With DD-r2SCANH, we obtain for ordered Sn<sub>0.5</sub>Ge<sub>0.5</sub>Se<sub>0.5</sub>Te<sub>0.5</sub> (R3m, no. 160) a calculated band gap of 0.6 eV.

Calculations on CdSnAs<sub>2</sub> (P-4m2, no. 115) (biaxial ε<sub>∥</sub> = +2.4%, (001) plane) with DFT (r2SCAN) yield a lowest optical phonon at the zone centre (negative if imaginary) of 48.27 cm⁻¹, a mean lattice thermal conductivity at 300 K of 11.12 W/(m K), a lattice thermal conductivity across the c axis at 300 K of 11.96 W/(m K), a lattice thermal conductivity along the c axis at 300 K of 9.433 W/(m K) and a mean lattice thermal conductivity at 300 K with a single isotope of each element of 11.42 W/(m K). When unstrained CdSnAs2 (I-42d) is measured, the thermal conductivity is 6 W/(m K) (polycrystal, 98% dense, 295 K, less the electrons' part, steady state and laser flash) and the thermal conductivity is 4 W/(m K) (298 K).

Calculations on awaruite (Ni<sub>3</sub>Fe) (biaxial ε<sub>∥</sub> = -1.2%, (001) plane) with optB88-vdW yield a density of states within about 0.2 eV of the Fermi level of 0.809 states/eV per atom, a mean Fermi velocity of 2.693 10⁵ m/s, a spin polarisation near the Fermi level of -62.60 %, a largest spin moment on one atom of 2.823 μB, an energy relative to the unstrained cell of 2.770 meV/atom and a mean in-plane stress, positive in tension of -3.413 GPa. When unstrained Fe0.25Ni0.75 (Pm-3m) is measured, the ordered moment is 3.1 μB (single crystal, for Fe, 300 K, atomically ordered, neutron scattering).

Calculations on TiAuZn (P6<sub>3</sub>/mmc, no. 194) with DFT (PBEsol) yield a resistivity at 300 K of 31 μΩ cm.

With hybrid DFT (HSE06), we obtain for ordered Cs<sub>0.25</sub>K<sub>0.25</sub>Rb<sub>0.5</sub>MgBi (I4mm, no. 107) an elastic Debye temperature of 156.3 K.

With DFT (LDA), we obtain for CS<sub>2</sub> (R-3c, no. 167) (at 8 GPa) a calculated smallest direct gap of 1.350 eV.

With DFT (r2SCAN), we obtain for Mg2CdZnS4 (P3m1) (remark: without LO-TO splitting) a highest zone-center phonon frequency of 399 cm⁻¹.

Calculations on 1T-PtTe<sub>2</sub> ((0001)-plane biaxial strain: -2.4%, cell clamped out of plane) with DFT (r2SCAN) yield a mean distance to the nearest neighbour of 2.679 Å, a shortest distance from Pt to its first shell of neighbours of 2.679 Å and a longest distance from Pt to its first shell of neighbours of 2.679 Å.